- GaBiSe₂Te [P3m1, #156], P = 1 GPa: r2SCAN+D3(BJ) average volume per atom 26.3 Å3/atom
- rock-salt YSb: CHGNet 0.3.0 (machine-learned potential) average volume per atom 30.0 Å3/atom; vs observed: volume = 29.28 Å³/atom (diffraction)
- vanadium niobium silicide V₃Nb₃Si₂ [R32, #155]: MACE-MPA-0 (machine-learned potential) average volume per atom 14.8 Å3/atom
- CuO [P4/nmm]: r2SCAN+rVV10 average volume per atom 11.4 Å3/atom; vs observed: CuO (C2/c): volume = 10.13 Å³/atom (diffraction)
- rock-salt CaSe [Fm-3m]: GGA-PBE average volume per atom 26.5 Å3/atom
- SnGe [P63/mmc]: GGA-PBEsol (remark: doubtful: it relaxed to a cell whose proportions differ from the given one's by over 8%) average volume per atom 25.0 Å3/atom
- aluminum scandium indium nitride Al₂ScInN₄ [P2/m, #10]: GGA-PBEsol average volume per atom 10.1 Å3/atom
- lithium antimonide Li₅Sb [R32, #155], ε_biax = +0.8% in the (0001) plane: GGA-PBE average volume per atom 18.6 Å3/atom
- barium hafnium titanium oxide Ba₃HfTi₂O₉ [Pmm2, #25], -0.8% uniaxial strain parallel to [010]: r²SCAN average volume per atom 13.5 Å3/atom
- ZrCdCSe [P3m1, #156], +1% uniaxial strain parallel to [0001]: SevenNet-l3i5 (machine-learned potential) average volume per atom 24.0 Å3/atom
- VSTe [P3̄m1, #164]: PBE+D3(BJ) average volume per atom 20.2 Å3/atom
- Al₂B₄N₅P [Cm, #8]: rev-vdW-DF2 average volume per atom 11.7 Å3/atom